{"formula": "Cu3W13", "sg": "Amm2", "xc": "rev-vdW-DF2", "remark": "doubtful: it includes the strain energy of another functional's geometry", "E_f [eV per atom]": 0.26}
{"formula": "V2MoO8", "sg": "C2/m", "case": "at 8 GPa", "xc": "r2SCAN+SOC", "remark": "doubtful: the gap is so narrow that the bands may be crossed or inverted", "calculated smallest direct gap [eV]": 1.172}
{"formula": "Hf3Ru4Zn", "sg": "R-3m", "case": "+1% biaxial strain in the (0001) plane", "xc": "DFT-r2SCAN", "unit-cell parameter a [Å]": 4.548, "length of lattice vector c [Å]": 21.61, "D_calc [g/cm3]": 12.94, "average nearest-neighbor distance [Å]": 2.653, "shortest bond length from Ru to its first coordination sphere [Å]": 2.627, "maximum distance from Ru to its first-shell neighbors [Å]": 3.196}
{"formula": "TaMnAl2", "sg": "P4/mmm", "case": "on the lattice of VMnAl2", "xc": "HSEsol", "N(E) within ~0.2 eV of EF [states/eV per atom]": 0.303, "spin polarization P close to the Fermi level [%]": -37.46, "maximum local spin moment [μB]": 3.423}
{"formula": "zircon-type ytterbium arsenate", "xc": "MACE-MPA-0 (machine-learned potential)", "volume per atom [Å³/atom]": 14.2, "observed": "volume = 12.64 Å³/atom (293 K, diffraction)"}
{"formula": "Mg2Sc2Pd3Pt9", "sg": "Cm", "case": "Cm order with 33% unlike pairs", "xc": "DFT-HSE06", "remark": "doubtful: it includes the strain energy of another functional's geometry", "E_f [eV per atom]": -0.91}
{"formula": "C4H4AlI3N2", "sg": "P-1", "case": "on the lattice of C4H4GaI3N2", "xc": "DFT (LDA)", "remark": "doubtful", "electron effective mass m* [m_0]": 4.66}
{"formula": "CuAu-type NiPt", "xc": "PET-OMat-S (machine-learned potential)", "volume per atom [Å³/atom]": 13.3}
{"formula": "MoCl6", "sg": "P-31m", "case": "at 2 GPa", "xc": "RS-DDH", "calculated smallest direct gap [eV]": 1.803}
{"formula": "Au3NiIn2", "sg": "P3m1", "xc": "DFT-HSE06", "N(E) within ~0.2 eV of EF [states/eV per atom]": 0.327}
{"formula": "Hf3ZrCN2", "sg": "R3m", "case": "+1.5% uniaxial strain along [11-20]", "xc": "v2-sregTM", "calculated band gap [eV]": 0.00}
{"formula": "C (carbon)", "sg": "Cmcm", "xc": "DFT-r2SCAN", "D_calc [g/cm3]": 3.247, "average nearest-neighbor distance [Å]": 1.525, "unit-cell parameter a [Å]": 2.509, "b [Å]": 7.040, "length of lattice vector c [Å]": 8.346, "min. NN distance for C [Å]": 1.518, "observed": "C (fcc): density = 3.515 g/cm³"}